First-principles data

Formula	Space group	System	Functional	Remark	Result	experimental value
wurtzite-derived Mg2PN3	-	Sb substitutional on Mg (Sb_Mg), 25% Sb-doped	DD-RSH-CAM	-	computed largest spacing between adjacent energy levels near the Fermi level 1.462 eV; computed energy separation between the highest filled and lowest empty states 1.462 eV; total spin magnetic moment of the cell 1 μ_B; largest on-site spin moment 0.181 μ_B	undoped Mg2PN3 (Cmc21): band gap 5.0 eV (powder, diffuse reflectance)
AlInP2	Pmm2	neutral In vacancy (V_In) (site 3 of 3), calculated in a cell of 24 atoms	HSE06 hybrid DFT	doubtful	computed largest spacing between adjacent energy levels near the Fermi level 1.399 eV; total spin magnetic moment of the cell 1 μ_B; largest on-site spin moment 0.110 μ_B	Al0.5In0.5P (alloy, F-43m): smallest direct gap 2.61 eV (film, 6e+17 carriers per cm³, p-type cladding layer in laser structure, photoreflectance)
ThK2F6	P-62m, hexagonal	Rb substitutional on K, 1/12 substitution	r2SCAN meta-GGA	-	computed largest spacing between adjacent energy levels near the Fermi level 7.229 eV; computed energy separation between the highest filled and lowest empty states 7.229 eV	-
In4Al3Sb7	Cm	neutral O interstitial, 42-atom cell	HSE06 hybrid DFT	-	computed largest spacing between adjacent energy levels near the Fermi level 0.574 eV; computed energy separation between the highest filled and lowest empty states 0.574 eV	-
MnLi2F5	P-1	O substitutional on F (O_F) (next to 2 Li and 2 Mn), substituted fraction x = 1/20	HSE06 hybrid DFT	-	computed largest spacing between adjacent energy levels near the Fermi level 3.558 eV; computed energy separation between the highest filled and lowest empty states 3.558 eV; total spin magnetic moment of the cell 1 μ_B; largest on-site spin moment 3.464 μ_B	-
InAl3As3Sb	P3m1	neutral As-on-In antisite, 32-atom cell	HSE06 hybrid DFT	-	computed largest spacing between adjacent energy levels near the Fermi level 0.660 eV; computed energy separation between the highest filled and lowest empty states 0.660 eV	-
AlInSc4N6	Pmm2	neutral Sc-on-Al antisite (Sc_Al), calculated in a cell of 48 atoms	HSE06 hybrid DFT	-	computed largest spacing between adjacent energy levels near the Fermi level 1.649 eV; computed energy separation between the highest filled and lowest empty states 1.649 eV	-
orthorhombic MnCsO4	Pnma	-	DD-PBE0	-	computed largest spacing between adjacent energy levels near the Fermi level 5.734 eV; computed energy separation between the highest filled and lowest empty states 5.734 eV	-
Al2Ga3InN6	C222	neutral In-on-Ga antisite (In_Ga) (site 2 of 2), calculated in a cell of 24 atoms	HSE06 hybrid DFT	-	computed largest spacing between adjacent energy levels near the Fermi level 2.884 eV; computed energy separation between the highest filled and lowest empty states 2.884 eV	-
InSbCl6	P312	neutral Cl vacancy (V_Cl), calculated in a cell of 24 atoms	r2SCAN+D3(BJ)-ATM	doubtful	computed largest spacing between adjacent energy levels near the Fermi level 1.084 eV	-
beta′-MoO3	-	-	HSE06 hybrid DFT	doubtful	computed largest spacing between adjacent energy levels near the Fermi level 2.680 eV; computed energy separation between the highest filled and lowest empty states 2.680 eV	MoO3 (Pnma): optical gap 3.05 eV (approximate)
Al3B2As5	R3m	neutral B vacancy (V_B) (site 1 of 2), calculated in a cell of 70 atoms	HSE06 hybrid DFT	doubtful: the cells may differ in a second way, such as a distortion that only some of them made, so their differences needn't come from the stated change	computed largest spacing between adjacent energy levels near the Fermi level 0.953 eV	-
SbVO4	I4_1md	-	r2SCAN-L	-	computed largest spacing between adjacent energy levels near the Fermi level 0.865 eV; computed energy separation between the highest filled and lowest empty states 0.000 eV	-
WZ GaAs	-	Ca substitutional on Ga (Ca_Ga), substituted fraction x = 1/18	r2SCAN+D3(BJ)	-	computed largest spacing between adjacent energy levels near the Fermi level 0.863 eV; computed energy separation between the highest filled and lowest empty states 0.000 eV	GaAs (phase not stated): band gap 1.42 eV (approximate, undoped)
ZnCd4SeTe4	Cm	-	DD-r2SCANH	-	computed largest spacing between adjacent energy levels near the Fermi level 1.663 eV; computed energy separation between the highest filled and lowest empty states 1.663 eV	-
PdSe6I2	-	As substitutional on Se (As_Se) (site 2 of 3) in a sheet, substituted fraction x = 1/24	HSE12s	-	computed largest spacing between adjacent energy levels near the Fermi level 1.530 eV; computed energy separation between the highest filled and lowest empty states 1.530 eV; total spin magnetic moment of the cell 1 μ_B; largest on-site spin moment 0.414 μ_B	-